Simulation summary

Calculations on GeHf2O8Si in I-4 ((110) plane strained biaxially by +1.2%) with MACE-MPA-0 (machine-learned potential) yield a mean atomic volume of 10.4 Å³ per atom.
Calculations on 2H delafossite AlCuO2 with PBE yield a mean atomic volume of 10.3 Å³ per atom. In experiments on it, the volume is 9.99 Å³/atom (diffraction).
Calculations on layered LiTiO2 in R-3m with PET-OMAD-S (machine-learned potential) yield a mean atomic volume of 8.9 Å³ per atom.
With GFN1-xTB (tight binding), we obtain for Co3NiSi8 in C2/m (-1% uniaxial strain along [100]) a mean atomic volume of 13.8 Å³ per atom.
Calculations on Ca3Cl2Cu2O4 in I4/mmm ((001) plane strained biaxially by -0.5%) with MACE-MPA-0 (machine-learned potential) yield a mean atomic volume of 14.9 Å³ per atom.
With PBEsol, we obtain for LuO3Y in P-3m1 ((0001) plane strained biaxially by -0.5%) a mean atomic volume of 12.6 Å³ per atom.
Calculations on Co3RuSi8 in R-3m (external pressure of 7.5 GPa) with PBE yield a mean atomic volume of 12.9 Å³ per atom.
With PET-MAD-S 1.6 (machine-learned potential), we obtain for HfO8TiZr2 in P-42m (uniaxial [001] strain of +1.5%) a mean atomic volume of 10.9 Å³ per atom.